Computed values

Ru4Cu3Ag2 [Imm2], at 4 GPa | DFT-PBEsol | V/N 13 Å³ per atom
3R-MoS2 [R3m] | GFN1-xTB (tight binding) (remark: doubtful: it relaxed to a cell whose proportions differ from the given one's by over 8%) | V/N 18 Å³ per atom; vs measured: volume 17.73 Å³/atom (diffraction)
Al2B6N5P3 [P3m1], uniaxial [1-100] strain of -1% | DFT-PBEsol | V/N 9 Å³ per atom
TiSnTaS6 [P3m1] | rVV10 | V/N 21 Å³ per atom
ZrPt6Cu [P4/mmm], 8 GPa | PET-MAD-S 1.6 (machine-learned potential) | V/N 15 Å³ per atom
SnSc6Te10 [R-3m], biaxial ε∥ = -1.5%, (0001) plane | PET-OMAD-S+D3(BJ) (machine-learned potential) | V/N 27 Å³ per atom
Sb4TeSe3Cl4 [P3m1], biaxial ε∥ = -2.4%, (0001) plane | BEEF-vdW | V/N 31 Å³ per atom
InGa6P7 [I-4m2], biaxial ε∥ = +2%, (110) plane | DFT-HSE06 | V/N 22 Å³ per atom
Co2N [Pbcn] | MACE-MPA-0 (machine-learned potential) | V/N 9 Å³ per atom; vs measured: Co2N (Pnnm): volume 9.52 Å³/atom (diffraction)
Zr2Nb4Mo2Si3Ge [C2] | DFT-r2SCAN | V/N 17 Å³ per atom
Ca2MgAu2 [Immm] | DFT-PBEsol | V/N 24 Å³ per atom
NbCoCu4 [F-43m] | DFT-r2SCAN (remark: doubtful: a missing or small moment may come from starting with too little spin, or none) | V/N 12 Å³ per atom
Ca2CoNi3 [C2/m] | DFT-r2SCAN | V/N 15 Å³ per atom
pyrophyllite dehydroxylate (Al2Si4O11) | MACE-MPA-0+D3(BJ) (machine-learned potential) | V/N 13 Å³ per atom; vs measured: volume 13.06 Å³/atom (diffraction)
Ti8Re [I4/mmm] | PET-OMat-S (machine-learned potential) | V/N 17 Å³ per atom
Nb3Zn2 [I4/mmm] | SOGGA | V/N 16 Å³ per atom
HfWS3Se [R3m] | HSE06+D3(BJ) | V/N 19 Å³ per atom
Fe13CoIr2 [P4/mmm] | DFT-PBEsol | V/N 12 Å³ per atom
TaCo3 [Pmmn] | DFT-r2SCAN | V/N 12 Å³ per atom; vs measured: TaCo3 (Pm-3m): volume 12.36 Å³/atom (diffraction)
ZrIrGa5 [P4/mmm], -2% biaxial strain in the (001) plane | MACE-MPA-0 (machine-learned potential) | V/N 17 Å³ per atom
alpha-PbO [P4/nmm], uniaxial [100] strain of +2% | DFT (LDA) | V/N 19 Å³ per atom; vs measured: unstrained PbO (P4/nmm): volume 19.67 Å³/atom (182 K, diffraction)
ThCuPO [P4/nmm], -1% biaxial strain in the (110) plane | DFT-r2SCAN | V/N 16 Å³ per atom
Ga2In2P3As [I-4m2] | DFT-PBEsol | V/N 23 Å³ per atom
K2CdSiTe4 [Fmm2], biaxial ε∥ = +1.5%, (010) plane | DFT-PBEsol | V/N 32 Å³ per atom
BeSe [P6_3/mmc], 8 GPa | DFT (LDA) | V/N 13 Å³ per atom
MgHf4InC2 [P-6m2] | DFT-r2SCAN | V/N 18 Å³ per atom
Ga2Al2P3Sb [Cm] | PBEsol+D3 | V/N 22 Å³ per atom
AlW8 [I4/mmm] | SG4 | V/N 16 Å³ per atom
C8H18As2O4 [C2/m], 4 GPa | r2SCAN+D4 | V/N 9 Å³ per atom
InAl5As4Sb2 [P3m1] | DFT-r2SCAN | V/N 26 Å³ per atom
YSn2 [Cmcm] | PET-MAD-S 1.6 (machine-learned potential) | V/N 26 Å³ per atom
Pu2SOH2 [P-4m2] | DFT-PBEsol | V/N 15 Å³ per atom